r2SCAN+U gives Cs4Co3F10 in P-1 a hydrostatic pressure coefficient of the energy gap of -46.9 meV/GPa, a theoretical volume deformation potential of the band gap aV of 1.77 eV, a theoretical V(∂Eg^dir/∂V) of 1.74 eV, a d ln M/d ln V of 0.01 and a modulus of hydrostatic compression of 37.8 GPa.

r2SCAN+rVV10 predicts that C2H4LiNaO5 in P-1 has a hydrostatic pressure coefficient of the energy gap of -47.0 meV/GPa, a theoretical volume deformation potential of the band gap aV of 1.10 eV, a theoretical V(∂Eg^dir/∂V) of 0.90 eV and a modulus of hydrostatic compression of 23.3 GPa.

r2SCAN+U predicts that TaCrInO6 in P42nm has a hydrostatic pressure coefficient of the energy gap of 3.0 meV/GPa, a theoretical volume deformation potential of the band gap aV of -0.67 eV, a theoretical V(∂Eg^dir/∂V) of -0.82 eV, a d ln M/d ln V of 0.98 and a modulus of hydrostatic compression of 226 GPa.

r2SCAN+rVV10 gives silver(I) hexafluorophosphate in R-3m a hydrostatic pressure coefficient of the energy gap of 16.9 meV/GPa, a theoretical volume deformation potential of the band gap aV of -0.76 eV, a theoretical V(∂Eg^dir/∂V) of -0.87 eV and a modulus of hydrostatic compression of 45.2 GPa.

r2SCAN+rVV10 gives ordered In0.875Al0.125Sb in F-43m a hydrostatic pressure coefficient of the energy gap of 133 meV/GPa, a theoretical volume deformation potential of the band gap aV of -6.30 eV and a modulus of hydrostatic compression of 47.4 GPa.

r2SCAN predicts that AgCa3O4 in Cmmm has a hydrostatic pressure coefficient of the energy gap of -3.6 meV/GPa, a theoretical volume deformation potential of the band gap aV of 0.40 eV, a theoretical V(∂Eg^dir/∂V) of -0.10 eV, a d ln M/d ln V of 0.09 and a modulus of hydrostatic compression of 111 GPa.

r2SCAN gives bismuth copper oxysulfide in C2221 a hydrostatic pressure coefficient of the energy gap of 76.5 meV/GPa, a theoretical volume deformation potential of the band gap aV of -4.58 eV, a theoretical V(∂Eg^dir/∂V) of -3.79 eV and a modulus of hydrostatic compression of 59.9 GPa.

Experimentally, SrF2 (Fm-3m) has a bulk modulus of 71.37 GPa (298 K, ultrasonic pulse superposition). r2SCAN gives fluorite-type strontium difluoride a hydrostatic pressure coefficient of the energy gap of 73.6 meV/GPa, a theoretical volume deformation potential of the band gap aV of -5.48 eV, a theoretical V(∂Eg^dir/∂V) of -5.36 eV and a modulus of hydrostatic compression of 74.4 GPa.